When magnesium metavanadate (C2/m) (under biaxial strain of -1.6% in the (010) plane) is calculated with r²SCAN (remark: without LO-TO splitting), the maximum zone-center phonon frequency (no LO-TO splitting) is 1019 cm⁻¹. As measured, unstrained MgV2O6 (C2/m) has a highest zone-centre phonon of 925 cm⁻¹ (powder, Raman).

We ran r²SCAN+D4 on LiBaSF (P4/nmm) and found that its mean atomic volume is 19.7 A^3/atom.

When indium antimonide-I is calculated with r²SCAN, the lattice parameter a is 6.557 angstrom, the density ρ is 5.574 g/cm3, the nearest-neighbor distance averaged over all atoms is 2.839 angstrom and the average distance from In to its 4 nearest neighbors is 2.839 angstrom. In experiments on InSb (F-43m), a = 6.479 Å (cubic) and the density is 5.78 g/cm³ (cubic).

We ran r²SCAN on intermetallic Pd$_{3}$In (Pmmn) and found that its formation energy from the elements is -0.50 eV per atom. When Pd3In (I4/mmm) is measured, the formation enthalpy is -212.6 kJ/mol (powder, 320 K, liquid-tin solution calorimetry).

When In$_{5}$Ga$_{2}$As$_{3}$P$_{4}$ (R3m) is calculated with r²SCAN (remark: without LO-TO splitting), the maximum zone-center phonon frequency (no LO-TO splitting) is 360 cm⁻¹.

When Cd$_{3}$Ga$_{3}$Te$_{2}$SeI$_{3}$ (P31m) is calculated with rVV10, the lowest optical-branch frequency at the BZ center (negative for an imaginary mode) is 31.01 cm⁻¹.

We ran PET-OMAD-S+D3(BJ) (machine-learned potential) on SrSb2SnO6 (R3) (remark: doubtful: it relaxed to a cell whose proportions differ from the given one's by over 8%) and found that its mean atomic volume is 14.7 A^3/atom.

When the iron germanide Fe$_{9}$Ge (C2/m) (under 20 GPa) is calculated with GGA-PBEsol, the net spin moment is 1.67 μB/atom.

We ran HSE on the zinc manganese fluoride ZnMnF$_{6}$ (R$\bar{3}$) and found that its formation energy from the elements is -2.47 eV per atom.

We ran HSE06+D3(BJ) on Ti$_{3}$S$_{2}$Se$_{4}$ (P3m1) ((0001) plane strained biaxially by +1%, remaining dimensions unchanged) and found that its calculated band gap is 0.00 eV.

We ran HSE12 on Ta4WCr (P4/mmm) and found that its density of states N(E) averaged over approximately E$_{F}$ ± 0.4 eV is 0.750 states/eV per atom.

We ran r²SCAN0 on the strontium cadmium sulfide Sr$_{2}$CdS$_{3}$ (Immm) and found that its calculated lowest direct bandgap is 4.128 eV.